Formula; Space group; System; Functional; Result; observed
Ag2CdSnSeS3; Cm; (11-2) surface; DFT-r2SCAN; surface energy 0.43 J/m2; -
Sr₃Ge₂O₇; No. 14; -; r2SCAN+rVV10; E_form -2.69 eV atom⁻¹; -
PbS3; P21/m; interstitial Na; r2SCAN+rVV10, against HSE06's band edges; "donor ionization energy 0.35 eV; ionization energy of the deepest defect level, measured from the nearer band edge 0.25 eV"; -
BaSrAuGe3; Fmmm; (111) surface; DFT-r2SCAN; workfunction 3.12 eV; -
ZnIn₂SnAs₄; No. 121; -; r2SCAN+rVV10; "shear modulus 32 GPa; Young's modulus (Y) 81 GPa"; -
Ca₂Eu₂In₂N(112) surface; No. 141; -; DFT-r2SCAN; workfunction 2.48 eV; -
Th₅Si₄(110) surface; No. 92; -; DFT-r2SCAN; surface energy 1.32 J/m2; -
Mg₆NiO₈(211) surface; No. 225; no spin; r2SCAN+U; surface energy 2.43 J/m2; -
Nb3As; P42/n; -; DFT-r2SCAN; net magnetization 0.00 μB/atom; -
WRh₇; No. 225; -; DFT-r2SCAN; net magnetization 0.00 μB/atom; -
Mg₇NiIn₈F₄₀; No. 2; -; DFT-r2SCAN; "ρ 4.32 g/cm3; E_compound − E_competing phases 23 meV/atom; cohesive energy 4.41 eV atom⁻¹"; -
orthorhombic antiperovskite Ca₃GeO; No. 62; -; DFT-r2SCAN; calculated min. direct gap 0.43 eV; Ca3GeO (Imma): band gap = 0.8 eV (powder, diffuse reflectance)
YIn; No. 123; no spin; DFT-r2SCAN; "ρ 6.41 g/cm3; cohesive energy 3.87 eV atom⁻¹; density of states at the Fermi level 0.505 per eV per atom"; -
As₄Te₃S₃; No. 8; -; r2SCAN+rVV10; net magnetization 0.00 μB/atom; -
GdInO3; Pnma; -; DFT-HSE06; calculated E_g 4.23 eV; -
Na₂MgCrF₇ weberite; -; -; r2SCAN+U; atomic volume 12.2 Å^3/atom; -
LiBeBO₃(001) surface; No. 2; -; HSE06, as a correction to r2SCAN+rVV10; "HSE06 depth of the valence band maximum below the vacuum level 7.68 eV; HSE06 electron affinity of the most stable surface -0.54 eV"; -
scheelite-type lead molybdate; -; -; DFT-r2SCAN; atomic volume 15.0 Å^3/atom; volume = 14.90 Å³/atom (diffraction)
Mg₄CdTe₅; No. 156; -; DD-RSH-CAM with spin-orbit coupling; calculated bandgap difference (lowest direct − fundamental, DD-RSH-CAM) 0.00 eV; -
MgGa₂GeN₄; No. 31; wavelength: 589; HSE06 with independent particles; "α_HSE06(589 nm) 0 per μm; HSE06 high-frequency dielectric constant in the independent-particle approximation 4.48; Abbe number from the HSE06 band structure 29.2"; -
Ti₃AuN; No. 221; -; DFT-r2SCAN; atomic volume 13.9 Å^3/atom; -
Mg₂Al₂S₅; No. 164; -; r2SCAN+U, scaled to measurement; r2SCAN+U-derived photon energy of Mn(II) emission 1.70 eV; -
CuGaOS; No. 14; H interstitial defect; the study of a defect (r2SCAN, against HSE06's band edges); mid-gap defect formation energy in the most favourable chemical-potential limit 1.47 eV; -
Ni2SbTe; P-6m2; -; DFT-r2SCAN; atomic volume 17.7 Å^3/atom; -